Compound  Symmetry  Case  experiment  Functional  Remark  Maximum spin magnetic moment on a single atom [Bohr magnetons]
Cs2AgFeCl6  Fm-3m  -  ordered moment = 3.5 μB (for Fe, 1.5 K, neutron powder diffraction)  GGA-PBEsol  not the ground state; doubtful: the cell isn't fully relaxed  3.610
NbNi8  -  (100) slab, about 11 Å thick ({110} on the underlying cubic axes), with Cu for the outermost Ni  -  LDA  doubtful: the smearing may have much effect on the result  0.002
CsFeF4  Pbcm  -  -  LDA+U  not the ground state  4.335
GdPdCd  P-62m  -  -  BEEF-vdW  -  6.803